Crystal  Symmetry  Case  Functional  Remark  Volume [Å³ per atom]  measured
trigonal Zn2SeO  P3m1  -  MACE-MPA-0 (machine-learned potential)  -  17.7  -
β-PbF2  -  +2.4% isotropic strain within the (001) plane  GGA-PBEsol  -  17.0  unstrained PbF2 (Fm-3m): volume = 17.38 Å³/atom (diffraction)
orthorhombic Fe5LiO4F8  Cmmm  -  PBE+U  -  11.2  -
cubic SnZrBa2O6  Fm-3m  +1% isotropic strain within the (001) plane  rigid-ion Morse (force field)  -  14.6  -
orthorhombic SnO  Pmn21  uniaxial [001] strain of +1%  revPBE+D3(BJ)  doubtful: it relaxed to a cell whose proportions differ from the given one's by over 8%  17.7  unstrained SnO (P4/nmm): volume = 17.46 Å³/atom (diffraction)
monoclinic BiSbSTe2  Cm  -  GGA-PBEsol  -  29.9  -
CuAlTe2  P3m1  -1% biaxial strain in the (0001) plane  GGA-PBE  -  28.2  -
rhombohedral AlInO3  R32  -0.5% isotropic strain within the (0001) plane  GGA-PBEsol  -  10.5  -
monoclinic Al2In4P5Sb  Cm  -  r²SCAN  -  25.2  -
trirutile-type TiLi2F6  -  -  r²SCAN  -  10.5  volume = 10.64 Å³/atom (diffraction)
trigonal Bi3Te2O  P-3m1  -  PBE+D4  -  28.2  -
marcasite-type RuP2  -  at 4 gigapascals  GGA-PBE  -  14.4  RuP2 (Pnnm) at ambient pressure: volume = 14.42 Å³/atom (diffraction)
rock-salt NaF  -  -1% isotropic strain within the (001) plane  MACE-MPA-0 (machine-learned potential)  -  13.1  unstrained NaF (Fm-3m): volume = 12.49 Å³/atom (341 K, diffraction)
beta-HgCu2I4  I-42m  -2.4% isotropic strain within the (100) plane  LDA  -  28.7  unstrained HgCu2I4 (I-42m): volume = 32.45 Å³/atom (diffraction)
trigonal Bi2Mg2Ba  P-3m1  -1.5% isotropic strain within the (0001) plane  r²SCAN+rVV10  -  33.2  unstrained Bi2Mg2Ba (P-3m1): volume = 33.63 Å³/atom (diffraction)
orthorhombic SnZnAg2S4  Pmn21  -  GGA-PBEsol  -  22.2  -
YScTa2O8  P2  +2% uniaxial strain along [010]  GGA-PBEsol  -  12.2  -
orthorhombic LiSbSe2  Fddd  -  PET-OMat-S (machine-learned potential)  -  23.3  -
orthorhombic VNbN2  Pmm2  +2.25% isotropic strain within the (001) plane  r²SCAN  -  10.1  -
monoclinic Al2GaP3  Cm  -  GFN1-xTB (tight binding)  -  21.8  -
Cs2CdSeSO6  R3m  at 1.5 GPa  GGA-PBEsol  -  17.3  -
tetragonal Zn2Ge3Cu3O8  P4mm  -  LDA  doubtful: it relaxed to a cell whose proportions differ from the given one's by over 8%  12.1  -
monoclinic Cd4SSeTe2  Pm  +1.5% isotropic strain within the (001) plane  PET-OMat-S (machine-learned potential)  -  32.5  -
monoclinic ordered Ge0.1875Si0.8125  Cm  +0.8% isotropic strain within the (001) plane  GGA-PBE  -  21.3  -